BiInSb4Te9, sheet, +1.6% biaxial strain in its plane by DFT-PBE (remark: doubtful) -> ionization energy 4.87 eV
InAlPAs (R3m) by DFT (LDA) (remark: without LO-TO splitting) -> highest phonon wavenumber at q = 0 (without LO–TO splitting) 385 cm⁻¹
PtPd2NiSi4 (Pm), +1.5% biaxial strain in the (001) plane by MACE-MPA-0 (machine-learned potential) -> atomic volume 14.5 Å^3/atom
HfPdTe2S2 (P2/m) by rev-vdW-DF2 (remark: doubtful: it includes the strain energy of another functional's geometry) -> ΔHf -0.68 eV atom⁻¹
CdZn4S5 (R3m) by DFT-r2SCAN -> atomic volume 20.6 Å^3/atom
AlN (Fm-3m) by MEAM (force field) -> longitudinal acoustic velocity (polycrystalline average) 11.90 km s⁻¹, polycrystalline transverse sound velocity 7.350 km s⁻¹, Debye temperature (elastic) 1180 K; vs observed: AlN (P63mc): longitudinal speed of sound 10.92 km/s (single crystal, average of measured single-crystal elastic constants); AlN (hexagonal, P63mc): Debye temperature 903 K (from elastic constants, from single-crystal elastic constants); AlN (wurtzite, P63mc): transverse speed of sound 6333 m/s
AgAuO (Cmme) by DFT-PBEsol -> me* 0.43 mₑ
SnSiO4 (Cmmm) by DFT-PBE -> computed band gap 1.79 eV
Ga3AlAs4 (Amm2), at 6 GPa by HSE03 -> computed band gap 1.66 eV; vs observed: Ga0.75Al0.25As (alloy, F-43m): band gap 1.81 eV (film, 300 K, direct, reflectivity)
Ga2PAs (Pm), Pm order with 44% unlike pairs by DFT (LDA) -> density ρ 4.892 g/cc, average nearest-neighbor distance 2.364 angstrom, lattice parameter a 6.736 angstrom, b-axis lattice constant 3.892 angstrom, length of lattice vector c 9.530 angstrom, ∠(a, c) of the conventional cell 90.02 °
Ta5N6 (P6_3/mcm), +2% biaxial strain in the (0001) plane by DFT-PBEsol (remark: doubtful) -> near-Fermi-level density of states (DOS, window half-width ≈ 0.4 eV) 0.285 states/eV per atom
MoSeTe (P-3m1), +0.5% biaxial strain in the (0001) plane by rev-vdW-DF2 -> energy relative to the unstrained structure 0.488 meV per atom, mean in-plane stress σ∥ (positive = tensile) 0.858 GPa
YScInN3 (C2/m) by DFT (LDA) -> computed band gap 1.10 eV
Ga5AlBi6 (P3m1) by DFT-PBEsol -> ΔHf 0.08 eV atom⁻¹
SnGeSe4 (I-4), -0.75% biaxial strain in the (001) plane by DFT-PBE -> me* 0.27 mₑ
Hf7NbN8 (C2/m) by SevenNet-l3i5 (machine-learned potential) -> arithmetic mean of the Voigt and Reuss shear moduli 109.0 GPa, Young's modulus E in the Hill approximation 288.5 GPa, Poisson's ratio (Voigt–Reuss–Hill average) 0.323, longitudinal acoustic velocity (polycrystalline average) 5.666 km s⁻¹, polycrystalline transverse sound velocity 2.895 km s⁻¹, Debye temperature (elastic) 426.5 K